Simulation summary

Formula, Symmetry, Case, Method, Remark, Result, lab value
Tl2Ba, P63/mmc, -, DFT (r2SCAN), -, B0 31 GPa, -
SnAuCu, I4/mmm, -, DFT (r2SCAN), -, D_calc 11.62 g cm⁻³; ΔE vs. competing phases 24 meV/atom; atomization energy per atom 3.59 eV/atom; density of states at the Fermi energy 0.29 per eV per atom, -
SiO5S, I212121, -, hybrid DFT (HSE06), -, volume 17.1 Å3/atom, -
Cr2KCl5, P4/mmm, -, DFT (PBE), -, E_form -1.24 eV/atom, -
Mn3Ni2Al, Cmmm, -, DFT (r2SCAN), -, net magnetization 2.17 μB per atom, -
In2Fe3Ag5S10, Pmm2, -, DFT (r2SCAN), -, D_calc 4.69 g cm⁻³; ΔE vs. competing phases 32 meV/atom; atomization energy per atom 3.60 eV/atom, -
Sn5Sb2Te6Se2, P-3m1, -, r2SCAN+rVV10, -, D_calc 6.34 g cm⁻³; ΔE vs. competing phases 16 meV/atom; atomization energy per atom 3.16 eV/atom, -
Zr2Al, Fddd, -, DFT (r2SCAN), -, net magnetization 0.00 μB per atom, -
NaLiAl2Te4, I-4, -, HSEsol, -, E_form -0.80 eV/atom, -
CoZnLa2O6, R-3, -, DFT (r2SCAN), -, net magnetization 0.00 μB per atom, -
TcAuCl6, P-1, -, DFT (r2SCAN), -, volume 24.1 Å3/atom, -
NpUSe5, P42mc, -, DFT (PBE), -, D_calc 8.97 g cm⁻³; ΔE vs. competing phases -2 meV/atom; atomization energy per atom 4.51 eV/atom; density of states at the Fermi energy 1.48 per eV per atom, -
MgB7, Imma, -, r2SCAN+rVV10, -, E_form -0.16 eV/atom, -
YLiO2, P21/c, -, DFT (PBEsol), -, volume 10.8 Å3/atom, -
Gd2Pd5S8, P-4m2, -, DFT (r2SCAN), -, E_form -1.07 eV/atom, -
V2C, P-3m1, -, DFT (r2SCAN), -, B0 237 GPa, -
Mn2LiO4, Imma, -, r2SCAN+U, the magnetic order is undecided, "magnetisation μ0M 0.50 T; lowest energy among non-FM spin configurations, referenced to FM -8 meV per magnetic atom", -
CsB3O5, Cc, -, DFT (r2SCAN), -, "e33,max 0.44 C m⁻²; maximum longitudinal piezoelectric coefficient d33 25.3 pC/N; maximum longitudinal piezoelectric voltage coefficient 323.7 mV m/N; largest shear piezoelectric strain constant 26.8 pC/N; hydrostatic piezoelectric strain constant 22.5 pC/N; maximum electromechanical coupling coefficient k_t² 11.6 %", -
Pt2ScSi2, P4/nmm, -, DFT (r2SCAN), -, net magnetization 0.00 μB per atom, -
Na2LiLuBi2, P-4m2, -, r2SCAN+rVV10, -, E_form -0.63 eV/atom, -
TaAlO4, Pbcn, -, DFT (r2SCAN), -, computed bandgap energy 3.90 eV, -
AuCoSe2Br4, Fdd2, "gap: HSE06, wavelength: 589, thickness: 500", "r2SCAN+rVV10 with independent particles and HSE06's gap, at long wavelengths", -, independent-particle refractive index in the long-wavelength limit 2.93; static birefringence Δn (IPA) 0.215, -
PtLi2Sb, F-43m, -, DFT (r2SCAN), -, E_form -0.73 eV/atom, -
MnSbO3H, Cc, -, r2SCAN+U, -, E_form -1.53 eV/atom, -
franklinite (Fe2ZnO4), -, -, DFT (PBE), -, "maximum on-site magnetic moment 3.62 μ_B; magnetisation μ0M 0.00 T; lowest energy among non-FM spin configurations, referenced to FM -145 meV per magnetic atom", "ordered moment = 3 μB (single crystal, for Fe, 6 K, single-crystal neutron diffraction); Fe2ZnO4 (spinel, Fd-3m): saturation magnetisation = 0.197 T (film, nanostructure, sputtered, annealed 400 C in air, nanocrystalline, cation-disordered, field in plane)"
Mo3Be, Pm-3n, -, DFT (PBE), -, net magnetization 0.00 μB per atom, -
MnBr2, C2/m, -, r2SCAN+rVV10, -, bipolar splitting 0.00 eV, -
wurtz-stannite CdLi2SiS4, -, -, DFT (r2SCAN), -, r2SCAN high-frequency relative permittivity 4.34, -
P2TeO4F6, Fdd2, -, DFT (r2SCAN), -, computed bandgap energy 5.62 eV, -
Pr2Li7C, P2/m, -, DFT (r2SCAN), -, D_calc 2.47 g cm⁻³; ΔE vs. competing phases 21 meV/atom; density of states at the Fermi energy 0.51 per eV per atom, -
MoCu2Se4, P-42c, -, r2SCAN+rVV10, -, volume 23.7 Å3/atom, -
Fr2TeAt6, P-3m1, -, hybrid DFT (HSE06), -, computed min. direct gap 1.34 eV, -